First-principles data

1. (10-2)-oriented SnBa5I5 surface [C2/m]: DFT (r2SCAN) surface energy 0.3 J/m²
2. SrCaPrSbO6 [P-1]: r2SCAN with the gap of HSE06, with independent particles film's extinction coefficient k at 193 nm 0.30, film's refractive index n at 193 nm 2.54
3. AgHgCdAlS4 [I-4]: r2SCAN+rVV10 computed least direct gap 1.34 eV
4. (132)-oriented Al6Fe5Mn surface [Cmmm]: DFT (r2SCAN) work function 4.7 eV
5. Ba4PtZn3 [Pmm2]: DFT (r2SCAN) shear modulus 7 GPa, Young's modulus 18 GPa
6. (10-11)-oriented Sn2Ba surface [P-3m1]: DFT (r2SCAN) work function 3.4 eV
7. LuPrSe3 [Cmcm]: DFT (r2SCAN) lattice thermal conductivity along a at 300 K by the Boltzmann equation in r2SCAN 2.94 W/(m K), lattice thermal conductivity along b at 300 K by the Boltzmann equation in r2SCAN 1.63 W/(m K), lattice thermal conductivity along c at 300 K by the Boltzmann equation in r2SCAN 1.68 W/(m K), free path beyond which half of the heat is carried at 300 K by the Boltzmann equation in r2SCAN 12.4 nm, mean lattice thermal conductivity with one isotope of each element at 300 K by the Boltzmann equation in r2SCAN 2.11 W/(m K), share of the heat-carrying phonons' scattering that is by four-phonon collisions at 300 K by the Boltzmann equation in r2SCAN 10.0 %
8. B2 TlCa: Eliashberg theory (on r2SCAN's linear response, with PBEsol's spin-orbit correction) Sommerfeld coefficient γ in r2SCAN, with any correction for spin-orbit coupling 3.25 mJ/(mol K²), superconducting temperature by anisotropic Eliashberg theory in r2SCAN, with any correction for spin-orbit coupling 0.7 K, electron-phonon coupling λ 0.53, superconducting temperature by isotropic Eliashberg theory 0.7 K, London penetration depth without defects in r2SCAN, with any correction for spin-orbit coupling 41 nm, coherence length without defects in r2SCAN, with any correction for spin-orbit coupling 1261 nm
9. MoNb [Cmmm]: DFT (r2SCAN) resistivity at 300 K of a square wire 8 nm wide in r2SCAN, with any correction for spin-orbit coupling 12.0 μΩ cm, Drude lifetime of the electrons at 300 K 13.8 fs, phonon-limited resistivity at 77 K by Ziman's formula in r2SCAN, with any correction for spin-orbit coupling 0.63 μΩ cm, plasma energy in r2SCAN 8.17 eV, rise of the phonon-limited resistivity with temperature at 300 K in r2SCAN, with any correction for spin-orbit coupling 0.377 % per K, ratio of the highest to the lowest resistivity by direction in r2SCAN, with any correction for spin-orbit coupling 1.07
10. (015)-oriented GaMg6Ge2 surface [Immm]: r2SCAN+rVV10 surface energy 0.9 J/m²
11. AlSb2Te [P4/mmm], (001) surface: r2SCAN+rVV10 work function 4.5 eV
12. LaMg2Bi2 [P-3m1], (10-12) surface: DFT (PBEsol) surface energy 0.5 J/m²
13. TaAuMg2O6 [P2_1/m]: DFT (r2SCAN) density 7.64 g/cm³, energy above competing phases 120 meV/atom, cohesive energy 5.40 eV/atom
14. dolomite-type BaTi(BO3)2 [R-3]: DFT (r2SCAN) lattice thermal conductivity along a at 300 K by the Boltzmann equation in r2SCAN 3.39 W/(m K), lattice thermal conductivity along b at 300 K by the Boltzmann equation in r2SCAN 3.39 W/(m K), lattice thermal conductivity along c at 300 K by the Boltzmann equation in r2SCAN 0.88 W/(m K), free path beyond which half of the heat is carried at 300 K by the Boltzmann equation in r2SCAN 2.0 nm, mean lattice thermal conductivity with one isotope of each element at 300 K by the Boltzmann equation in r2SCAN 2.58 W/(m K), share of the heat-carrying phonons' scattering that is by four-phonon collisions at 300 K by the Boltzmann equation in r2SCAN 24.1 %
15. BrF5 [Cmc2_1]: HSE06+D3 computed least direct gap 5.87 eV, computed band gap with spin-orbit coupling 5.76 eV, density 3.02 g/cm³, energy above competing phases -126 meV/atom [expt.: density 3.09 g/cm³ (212 K)]
16. fcc Pb: r2SCAN+rVV10 bulk modulus 47 GPa [expt.: bulk modulus 42 GPa (fcc (cF4), powder, 300 K, energy-dispersive XRD in diamond-anvil cell)]
17. (110)-oriented Os3Si7 surface [Im-3m]: DFT (r2SCAN) surface energy 1.6 J/m²
18. (11-20)-oriented In2Mg3S6 surface [R3]: DFT (r2SCAN) surface energy 0.5 J/m²
19. CuSiON [Pmc21], (121) surface: DFT (r2SCAN) (remark: may be polar) surface energy 1.8 J/m²
20. AlAgSiO4 [R3c]: DFT (r2SCAN) (remark: without LO-TO splitting) highest zone-center phonon frequency 1124 cm⁻¹
21. (10-10)-oriented AlFe3Zr2 surface [P6_3/mmc]: DFT (r2SCAN) surface energy 2.3 J/m²
22. FeCo2B [Pnma], (011) surface: DFT (r2SCAN) work function 4.5 eV
23. open-framework Si (Si24) [Cmcm]: DFT (r2SCAN) lattice thermal conductivity in its best direction at 300 K by the Boltzmann equation in r2SCAN 93.03 W/(m K)
24. BaCuSe2O6 [C2/c]: r2SCAN+U net magnetic moment 0.0 μB per atom
25. RhNiB [C2/m]: DFT (r2SCAN) net magnetic moment 0.0 μB per atom
26. BeCd2Te3 [Cmc2_1], temperature: 300: DFT (r2SCAN) lattice thermal conductivity along c at 300 K by the Boltzmann equation in r2SCAN 4.81 W/(m K)
27. SnAg6Mg [Pmm2]: DFT (r2SCAN) shear modulus 20 GPa, Young's modulus 56 GPa
28. LuYO4 [Cm]: hybrid DFT (HSE06) static dielectric constant 11
29. ZnNa4P2 [R-3m]: r2SCAN+rVV10 volume 25 Å³ per atom
30. (20-1)-oriented Ga3NiZr2 surface [Cm], NSP calculation: DFT (r2SCAN) surface energy 1.6 J/m²
31. AlAgTe2 [P-4m2]: DFT (r2SCAN) density 5.27 g/cm³, energy above competing phases 30 meV/atom, cohesive energy 3.16 eV/atom
32. CuCa5O6 [C2/m]: r2SCAN+U density 3.81 g/cm³, energy above competing phases 79 meV/atom